Calculated properties

cubic Ni4SiGeO8 (F-43m) by LDA → volume per atom 9.2 Å^3/atom
monoclinic Cd2P3I (C2/c) by PET-OMAD-S (machine-learned potential) → volume per atom 23.3 Å^3/atom [observed: Cd2P3I (Cc): volume = 23.74 Å³/atom (diffraction)]
tetragonal Pb2SnSe3 (I4/mmm) by r²SCAN → volume per atom 28.8 Å^3/atom
beta-tin (I4_1/amd) by PET-OMAD-S (machine-learned potential) → volume per atom 26.8 Å^3/atom [observed: volume = 27.06 Å³/atom (298 K, diffraction)]
orthorhombic Si2N2O (disilicon dinitride oxide) (Cmc2_1) by GGA-PBEsol → volume per atom 12.0 Å^3/atom [observed: volume = 11.76 Å³/atom (diffraction)]
rhombohedral Sc2O3 (scandium(III) oxide) (R-3c) by rigid-ion Morse (force field) → volume per atom 11.7 Å^3/atom [observed: Sc2O3 (Ia-3): volume = 11.96 Å³/atom (diffraction)]
InGa7Se8 (P-42m) by GGA-PBEsol → volume per atom 22.7 Å^3/atom
cubic aluminum nitride (F-43m) by GGA-PBE → volume per atom 10.7 Å^3/atom [observed: AlN (P63mc): volume = 10.43 Å³/atom (diffraction)]
spinel magnesium scandium sulfide by GGA-PBEsol → volume per atom 21.2 Å^3/atom [observed: volume = 21.43 Å³/atom (diffraction)]
orthorhombic WCTe (Cmc2_1) by PBE+D3(BJ) → volume per atom 16.5 Å^3/atom
trigonal Hf2Se3S (P-3m1) by PBE+D3(BJ) → volume per atom 23.7 Å^3/atom
tetragonal Rb2SnBr5Cl (I4mm) by GGA-PBE → volume per atom 36.2 Å^3/atom
LuAlTa2O8 (Immm) by GGA-PBEsol → volume per atom 11.5 Å^3/atom
monoclinic Be2Cd4ZnHgSe8 (Cm) by PW91 → volume per atom 25.7 Å^3/atom
GaAl4P5 (R3m) by GGA-PBE → volume per atom 20.9 Å^3/atom
tetragonal Co2NiSi6 (I4/mmm) by MACE-MPA-0 (machine-learned potential) → volume per atom 13.1 Å^3/atom
In3GaO6 (R3) by GGA-PBE → volume per atom 12.4 Å^3/atom
luzonite AlGa3As4 by GFN1-xTB (tight binding) → volume per atom 23.4 Å^3/atom
Cs3RbAs4O8 (Pm) by r²SCAN → volume per atom 22.0 Å^3/atom
ZrGeSi4N8 (Pm) by MACE-MPA-0+D3(BJ) (machine-learned potential) → volume per atom 11.8 Å^3/atom
hexagonal Au2AgPd (P-6m2) by GGA-PBE → volume per atom 17.2 Å^3/atom
tetragonal SrSbSe2F (P4/nmm) by PBE+D3(BJ) → volume per atom 23.7 Å^3/atom
orthorhombic SrI2 (strontium iodide) (Pnma) by PBE+D4 → volume per atom 42.0 Å^3/atom [observed: volume = 42.38 Å³/atom (diffraction)]
hcp cadmium metal by GGA-PBE → volume per atom 22.4 Å^3/atom [observed: volume = 21.59 Å³/atom (diffraction)]
ZnHgI4 (P-4m2) by LDA → volume per atom 33.4 Å^3/atom
orthorhombic NbW6 (Fmmm) by GGA-PBE → volume per atom 16.4 Å^3/atom
orthorhombic ZnCd3Te2Se2 (Fmm2) by Stillinger-Weber (force field) → volume per atom 29.3 Å^3/atom
orthorhombic VTaO4 (Pmn2_1) by GGA-PBE → volume per atom 11.4 Å^3/atom
In (Fm-3m) by GGA-PBE → volume per atom 27.7 Å^3/atom [observed: In (I4/mmm): volume = 25.49 Å³/atom (diffraction)]
orthorhombic In2TeS (Pmn2_1) by SevenNet-0 (machine-learned potential) → volume per atom 28.7 Å^3/atom
C49 zirconium disilicide by GGA-PBEsol → volume per atom 16.3 Å^3/atom [observed: volume = 16.71 Å³/atom (diffraction)]
delta-TaNi3 by SevenNet-l3i5 (machine-learned potential) → volume per atom 12.3 Å^3/atom [observed: volume = 12.22 Å³/atom (diffraction)]